{"compound": "FeCo3Pd2", "space_group": "P-3m1", "system": "(10-10) slab, film thickness 9.0 Å", "method": "r2SCAN+rVV10", "density of states within about 0.2 eV of the Fermi level [states/eV per atom]": 0.748, "spin polarisation near the Fermi level [%]": -64.63, "largest spin moment on one atom [μB]": 3.030}
{"compound": "Ir4Co", "space_group": "I4/m", "system": "(110) surface, 8.4 Å film", "method": "HSE12s", "remark": "doubtful", "work function [eV]": 5.13}
{"compound": "Zr4Co", "space_group": "Ibam", "system": "(010) slab, film thickness 12.6 Å", "method": "DFT (PBEsol)", "density of states within about 0.2 eV of the Fermi level [states/eV per atom]": 1.401}
{"compound": "La2Rh2Au", "space_group": "P4/mbm", "system": "neutral Au vacancy, 30-atom cell, μ_i = μ_i(pure element)", "method": "DFT (PBEsol)", "defect formation energy [eV]": 1.96}
{"compound": "Ba6PtS5", "space_group": "C2/m", "system": "P substituting for S (site 3 of 3), 1 in 15", "method": "HSE06 hybrid DFT", "calculated widest gap near the Fermi level [eV]": 1.341, "calculated gap between filled and empty levels [eV]": 1.305, "net spin moment of the cell [μB]": 1, "largest spin moment on one atom [μB]": 0.624}
{"compound": "Ca6PdAu5", "space_group": "Cmmm", "method": "r2SCAN meta-GGA", "volume [Å³/atom]": 23.1}
{"compound": "Sr2CuCrO3S", "space_group": "P4/nmm", "method": "sX-LDA", "largest spin moment on one atom [μB]": 3.058}
{"compound": "B1 YN", "system": "Ru dopant on an Y site, x_Ru = 6.25%", "experimental value": "undoped YN (Fm-3m): band gap 1.5 eV", "method": "HSE06 hybrid DFT", "remark": "doubtful: the run may have ended in a false, metastable or unconverged electronic or spin state", "calculated widest gap near the Fermi level [eV]": 0.705, "calculated gap between filled and empty levels [eV]": 0.000}
{"compound": "Sr2OTe", "space_group": "Cmcm", "system": "(110) slab, film thickness 8.1 Å", "method": "r2SCAN+D3(BJ)-ATM", "surface energy [J/m2]": 0.73}
{"compound": "GeSiN2O", "space_group": "Pc", "system": "Cl dopant on an O site (next to 1 Ge and 1 Si), 1 in every 8 substituted", "method": "DFT (PBEsol)", "net spin moment of the cell [μB]": 1, "largest spin moment on one atom [μB]": 0.181}
{"compound": "Cu2Bi5O12", "space_group": "C2/m", "system": "neutral Bi vacancy (site 2 of 3), supercell size: 38 atoms", "method": "r2SCAN meta-GGA", "spin polarisation near the Fermi level [%]": -7.20}
{"compound": "K2ThAu2Te4", "space_group": "C2/m", "system": "(100) surface, 8.1 Å film", "method": "HSE06 hybrid DFT", "ionization energy [eV]": 4.68}
{"compound": "CrS2", "space_group": "R3m", "system": "2D slab, layer count 1", "method": "rVV10", "cleavage energy [J/m2]": 0.45}
{"compound": "MoIr8", "space_group": "I4/mmm", "system": "(100) slab, film thickness 4.1 Å", "method": "HSE06 hybrid DFT", "remark": "doubtful: it includes the strain energy of another functional's geometry", "surface energy [J/m2]": 3.23}
{"compound": "FePt3Ga", "space_group": "C2/c", "system": "(010) slab, film thickness 7.2 Å", "method": "r2SCAN meta-GGA", "largest spin moment on one atom [μB]": 3.448}
{"compound": "KNa2CrO4", "space_group": "I-42m", "system": "(100) slab, film thickness 11.5 Å", "method": "HISS", "largest spin moment on one atom [μB]": 0.855}
{"compound": "Rb2ZnTe2", "space_group": "Ibam", "method": "HSE06 hybrid DFT", "lattice constant a [Å]": 7.598, "lattice constant b [Å]": 14.65, "lattice constant c [Å]": 7.102}
{"compound": "Hg2CuTi-type CrFe2Ga", "experimental value": "CrFe2Ga (Fm-3m): volume 12.35 Å³/atom (diffraction)", "method": "MACE-MPA-0 (machine-learned potential)", "volume [Å³/atom]": 12.6}
{"compound": "IrI3", "space_group": "C2/m", "method": "r2SCAN+rVV10", "volume [Å³/atom]": 32.8}
{"compound": "MgRh2Bi4", "space_group": "R-3m", "system": "Pb dopant on a Mg site, 1 in every 4 substituted", "method": "rev-vdW-DF2", "remark": "doubtful: it includes the strain energy of another functional's geometry", "substitution energy [eV]": 0.87}
{"compound": "W5RuIr4", "space_group": "P4/mmm", "system": "(101) slab, film thickness 10.9 Å", "method": "PET-OMat-S (machine-learned potential)", "surface energy [J/m2]": 3.01}
{"compound": "Mg3SeTe2", "space_group": "Cc", "system": "(010) surface, 13.3 Å film", "method": "mTASK", "electron affinity [eV]": 1.49}
{"compound": "CoCuSn2", "space_group": "P-6m2", "system": "(11-20) surface, 8.0 Å film", "method": "DFT (PBEsol)", "density of states within about 0.2 eV of the Fermi level [states/eV per atom]": 0.848, "spin polarisation near the Fermi level [%]": -16.12, "largest spin moment on one atom [μB]": 1.003}
{"compound": "Co2FeSi", "space_group": "Fm-3m", "system": "Sb dopant on a Si site, 1 in every 8 substituted", "method": "optPBE-vdW", "remark": "doubtful", "spin polarisation near the Fermi level [%]": -66.44}
{"compound": "Ag5Al7", "space_group": "Pm", "system": "neutral C interstitial, supercell size: 24 atoms", "method": "PBEsol+D3(BJ)", "density of states within about 0.4 eV of the Fermi level [states/eV per atom]": 0.301}
{"compound": "Cu2InAlS2Se2", "space_group": "C2", "method": "r2SCAN meta-GGA", "energy of formation [eV/atom]": -0.73}
{"compound": "TiIr2Ga", "space_group": "I4/mmm", "method": "DFT (PBEsol)", "density of states within about 0.4 eV of the Fermi level [states/eV per atom]": 0.282, "shear modulus (Hill average) [GPa]": 113.6, "Young's modulus (Hill average) [GPa]": 296.7, "elastic constant C11 [GPa]": 366.8, "elastic constant C12 [GPa]": 204.7, "elastic constant C13 [GPa]": 194.3}
{"compound": "LaPd4Sn6", "system": "slab model of the (001) surface, thickness ≈ 10 Å, indices referred to the ordered cell, Ge substituted for the outermost Sn", "method": "PBEsol+DMFT", "largest lasting moment of a d shell in the paramagnet [μB]": 0.000, "largest instantaneous moment of a d shell [μB]": 0.720, "mass enhancement of the quasiparticles": 1.007}
{"compound": "HfSn2SiO8", "space_group": "Immm", "method": "HSE03", "calculated smallest direct gap [eV]": 3.764, "hole mass (harmonic mean over directions) [m_e]": 1.613}
{"compound": "MgIr2", "space_group": "P6_3/mmc", "system": "(10-10) slab, film thickness 8.9 Å", "method": "r2SCAN+SOC", "calculated band gap [eV]": 0.00}
{"compound": "RaSrCdSb2", "space_group": "Cmc2_1", "system": "(010) slab, film thickness 9.4 Å", "method": "HSE06 hybrid DFT", "calculated band gap [eV]": 0.90}
{"compound": "Sc2ZnGa", "space_group": "Fm-3m", "system": "(110) surface, 4.7 Å film", "method": "HSE06 hybrid DFT", "calculated band gap [eV]": 0.00}